Calculated properties

* In3Ga2As5 (Cm, no. 8): PET-OMAD-S (machine-learned potential) shear modulus (Hill average) 28.17 GPa, Young's modulus (Hill average) 72.40 GPa, Poisson's ratio (Hill average) 0.285, Vickers hardness (empirical estimate) 4.253 GPa, longitudinal speed of sound in a polycrystal 4.129 km/s, transverse speed of sound in a polycrystal 2.264 km/s
* cubic CsHgCl3 (Pm-3m, no. 221): PBE (remark: doubtful) shear modulus (Hill average) 9.63 GPa, Young's modulus (Hill average) 25.93 GPa, elastic constant C11 41.68 GPa, elastic constant C12 21.12 GPa, elastic constant C44 9.23 GPa, Poisson's ratio (Hill average) 0.345
* InGaAl2Sb4 (R3m, no. 160): PET-MAD-S 1.6 (machine-learned potential) shear modulus (Hill average) 24.51 GPa, Young's modulus (Hill average) 62.79 GPa, elastic constant C11 84.80 GPa, elastic constant C12 31.32 GPa, elastic constant C13 26.05 GPa, elastic constant C33 93.75 GPa
* Nb4As3P (C2, no. 5): PET-MAD-S 1.6 (machine-learned potential) shear modulus (Hill average) 90.31 GPa, Young's modulus (Hill average) 227.9 GPa, Poisson's ratio (Hill average) 0.262, longitudinal speed of sound in a polycrystal 6.071 km/s, transverse speed of sound in a polycrystal 3.449 km/s, elastic Debye temperature 442.7 K
* Na2TeO3 (P-3): MACE-MPA-0 (machine-learned potential) shear modulus (Hill average) 15.95 GPa, Young's modulus (Hill average) 40.87 GPa, elastic constant C11 73.58 GPa, elastic constant C12 24.81 GPa, elastic constant C13 7.27 GPa, elastic constant C33 59.47 GPa
* SnSi3Ge4 (P-43m, no. 215): PET-OMat-S (machine-learned potential) shear modulus (Hill average) 43.69 GPa, Young's modulus (Hill average) 106.5 GPa, energy of mixing from SiGe and SnGe in the F-43m structure 39.66 meV/atom, Poisson's ratio (Hill average) 0.219, Vickers hardness (empirical estimate) 6.597 GPa, longitudinal speed of sound in a polycrystal 5.302 km/s
* HfSn3Zr4S16 (C2/m, no. 12): PET-MAD-S 1.6+D3(BJ) (machine-learned potential) shear modulus (Hill average) 21.32 GPa, Young's modulus (Hill average) 53.06 GPa, highest zone-centre vibration of the computed cell 341.6 cm⁻¹, energy of mixing from HfZrS4 and SnZrS4 in the P2/m structure 3.251 meV/atom, Poisson's ratio (Hill average) 0.244
* Fe2CoNi (P4/mmm, no. 123): MACE-MPA-0 (machine-learned potential) (remark: doubtful: the cell is unstable against strain in DFT) shear modulus (Hill average) 59.98 GPa, Young's modulus (Hill average) 162.1 GPa, elastic constant C11 208.3 GPa, elastic constant C12 182.7 GPa, elastic constant C13 162.4 GPa, elastic constant C33 205.1 GPa
* Cs2Zn2B2AsP3O16 (P1, no. 1): MACE-MPA-0 (machine-learned potential) shear modulus (Hill average) 15.11 GPa, Young's modulus (Hill average) 37.61 GPa, highest zone-centre vibration of the computed cell 1113 cm⁻¹, energy of mixing from CsZnBP2O8 and CsZnBAs2O8 in the P-1 structure 1.519 meV/atom, Poisson's ratio (Hill average) 0.244, longitudinal speed of sound in a polycrystal 3.608 km/s
* Al6As3Sb2P (Cm, no. 8): MACE-MPA-0+D3(BJ) (machine-learned potential) shear modulus (Hill average) 32.87 GPa, Young's modulus (Hill average) 86.67 GPa, highest zone-centre vibration of the computed cell 407.8 cm⁻¹, energy of mixing from Al2AsSb and Al2AsP in the R3m structure -1.268 meV/atom
* In4AsP2Sb (I-42m, no. 121): PBEsol (remark: doubtful) shear modulus (Hill average) 25.77 GPa, Young's modulus (Hill average) 67.09 GPa, elastic constant C11 78.85 GPa, elastic constant C12 46.05 GPa, elastic constant C13 44.39 GPa, elastic constant C33 80.20 GPa
* Ta2NbC3 (I4/mmm, no. 139): SevenNet-0 (machine-learned potential) shear modulus (Hill average) 132.7 GPa, Young's modulus (Hill average) 348.0 GPa, elastic constant C11 472.4 GPa, elastic constant C12 292.2 GPa, elastic constant C13 155.8 GPa, elastic constant C33 615.3 GPa
* Sc4MgZnS8 (F-43m, no. 216): PET-OMAD-S (machine-learned potential) shear modulus (Hill average) 29.96 GPa, Young's modulus (Hill average) 79.38 GPa, highest zone-centre vibration of the computed cell 366.6 cm⁻¹, energy of mixing from Sc2ZnS4 and Sc2MgS4 in the Fd-3m structure 2.197 meV/atom
* Al3In3WO12 (R3, no. 146): MACE-MPA-0 (machine-learned potential) shear modulus (Hill average) 27.77 GPa, Young's modulus (Hill average) 78.60 GPa, highest zone-centre vibration of the computed cell 846.0 cm⁻¹, energy of mixing from In6WO12 and Al6WO12 in the R-3 structure 61.71 meV/atom, Poisson's ratio (Hill average) 0.415, longitudinal speed of sound in a polycrystal 5.557 km/s
* Cu6SbAsSe8 (Amm2): MACE-MPA-0 (machine-learned potential) shear modulus (Hill average) 15.41 GPa, Young's modulus (Hill average) 42.20 GPa, highest zone-centre vibration of the computed cell 201.2 cm⁻¹, energy of mixing from Cu3SbSe4 and Cu3AsSe4 in the I-42m structure 1.956 meV/atom, Poisson's ratio (Hill average) 0.369, longitudinal speed of sound in a polycrystal 3.684 km/s
* Cs3Rb3Cl3IBr2 (Cmm2, no. 35): PET-OMAD-S (machine-learned potential) shear modulus (Hill average) 8.60 GPa, Young's modulus (Hill average) 21.96 GPa, highest zone-centre vibration of the computed cell 118.1 cm⁻¹, energy of mixing from CsRbClBr and CsRbClI in the P4mm structure 4.688 meV/atom
* TaMoN2 (P-3m1, no. 164): SevenNet-0 (machine-learned potential) shear modulus (Hill average) 134.1 GPa, Young's modulus (Hill average) 358.5 GPa, elastic constant C11 552.3 GPa, elastic constant C12 291.4 GPa, elastic constant C13 201.4 GPa, elastic constant C33 810.7 GPa
* indium arsenide: PBE (remark: doubtful: the k-mesh, or the interpolation on it, may be too coarse) shear modulus (Hill average) 18.84 GPa, Young's modulus (Hill average) 50.05 GPa, elastic constant C11 66.39 GPa, elastic constant C12 39.73 GPa, elastic constant C44 23.75 GPa, Poisson's ratio (Hill average) 0.328 [measured: shear modulus 31.4 GPa (zincblende, isotropic polycrystal average), Young's modulus 74 GPa, C11 83.3 GPa (cubic, 298 K), C12 45.26 GPa, C44 39.59 GPa (single crystal, 293 K), Poisson's ratio 0.3]
* ThGeO4 (I41/amd): PBEsol shear modulus (Hill average) 54.68 GPa, Young's modulus (Hill average) 147.8 GPa, elastic constant C11 290.9 GPa, elastic constant C12 61.53 GPa, elastic constant C13 118.1 GPa, elastic constant C33 337.2 GPa
* InScGaAlO6 (R3, no. 146): LDA shear modulus (Hill average) 95.26 GPa, Young's modulus (Hill average) 248.9 GPa, elastic constant C11 368.8 GPa, elastic constant C12 173.8 GPa, elastic constant C13 133.2 GPa, elastic constant C33 321.2 GPa
* Fe2Ni3Al5 (C2/m, no. 12): EAM (force field) shear modulus (Hill average) 29.60 GPa, Young's modulus (Hill average) 78.39 GPa, Poisson's ratio (Hill average) 0.324, longitudinal speed of sound in a polycrystal 4.662 km/s, transverse speed of sound in a polycrystal 2.377 km/s, elastic Debye temperature 333.9 K
* Ca3CO (Pm-3m, no. 221): MACE-MPA-0 (machine-learned potential) shear modulus (Hill average) 34.11 GPa, Young's modulus (Hill average) 81.54 GPa, elastic constant C11 101.9 GPa, elastic constant C12 15.93 GPa, elastic constant C44 29.22 GPa, Poisson's ratio (Hill average) 0.195
* SnPb2Si3Ge6 (P31m, no. 157): PBEsol shear modulus (Hill average) 31.12 GPa, Young's modulus (Hill average) 79.11 GPa, elastic constant C11 98.68 GPa, elastic constant C12 43.51 GPa, elastic constant C13 26.37 GPa, elastic constant C33 129.4 GPa
* IrPtCo2Ni4Si8 (Cm, no. 8): GFN1-xTB (tight binding) (remark: doubtful: it relaxed to a cell whose proportions differ from the given one's by over 8%) shear modulus (Hill average) 50.77 GPa, Young's modulus (Hill average) 134.4 GPa, highest zone-centre vibration of the computed cell 368.3 cm⁻¹, energy of mixing from IrCoNi2Si4 and PtCoNi2Si4 in the Pm structure -5.113 meV/atom
* Sn3SiGe2N8 (Pm, no. 6): MACE-MPA-0+D3(BJ) (machine-learned potential) shear modulus (Hill average) 42.06 GPa, Young's modulus (Hill average) 115.7 GPa, highest zone-centre vibration of the computed cell 828.9 cm⁻¹, energy of mixing from Si2GeN4 and Sn2GeN4 in the P21/m structure 44.50 meV/atom, Poisson's ratio (Hill average) 0.376, Vickers hardness (empirical estimate) 6.351 GPa
* α′-gallium(III) sulfide (Cc, no. 9): PBE+D3(BJ) shear modulus (Hill average) 26.14 GPa, Young's modulus (Hill average) 64.65 GPa, Poisson's ratio (Hill average) 0.236, longitudinal speed of sound in a polycrystal 4.539 km/s, transverse speed of sound in a polycrystal 2.667 km/s, elastic Debye temperature 317.6 K
* GeSi2C2Sn (Cm, no. 8): SevenNet-0 (machine-learned potential) (remark: doubtful: it relaxed to a cell whose proportions differ from the given one's by over 8%) shear modulus (Hill average) 49.82 GPa, Young's modulus (Hill average) 131.2 GPa, Poisson's ratio (Hill average) 0.317, Vickers hardness (empirical estimate) 7.523 GPa, longitudinal speed of sound in a polycrystal 6.098 km/s, transverse speed of sound in a polycrystal 3.156 km/s
* VW2Si6 (Immm): MACE-MPA-0 (machine-learned potential) shear modulus (Hill average) 166.3 GPa, Young's modulus (Hill average) 412.7 GPa, Poisson's ratio (Hill average) 0.241, longitudinal speed of sound in a polycrystal 7.747 km/s, transverse speed of sound in a polycrystal 4.526 km/s, elastic Debye temperature 630.0 K
* Mg3SeO6 (R-3, no. 148): PBEsol shear modulus (Hill average) 82.98 GPa, Young's modulus (Hill average) 208.1 GPa, elastic constant C11 261.9 GPa, elastic constant C12 82.44 GPa, elastic constant C13 87.55 GPa, elastic constant C33 231.8 GPa
* tin (I4/mmm, no. 139): r2SCAN+rVV10 shear modulus (Hill average) 19.65 GPa, Young's modulus (Hill average) 50.88 GPa, elastic constant C11 62.16 GPa, elastic constant C12 31.05 GPa, elastic constant C13 26.29 GPa, elastic constant C33 81.79 GPa [measured: Sn (I41/amd): Young's modulus 53.94 GPa (polycrystal, 298 K); Sn (tetragonal, I41/amd): shear modulus 20.4 GPa (polycrystal)]
* Co2CuAu3In6 (P2/m, no. 10): SevenNet-0 (machine-learned potential) shear modulus (Hill average) 17.12 GPa, Young's modulus (Hill average) 48.10 GPa, highest zone-centre vibration of the computed cell 200.3 cm⁻¹, energy of mixing from CoAuIn2 and CuAuIn2 in the Cmmm structure -2.049 meV/atom, Poisson's ratio (Hill average) 0.404, longitudinal speed of sound in a polycrystal 3.308 km/s
* Cd5S3SeTe (R3m): PET-OMat-S (machine-learned potential) shear modulus (Hill average) 15.60 GPa, Young's modulus (Hill average) 42.09 GPa, elastic constant C11 70.39 GPa, elastic constant C12 34.41 GPa, elastic constant C13 31.94 GPa, elastic constant C33 79.79 GPa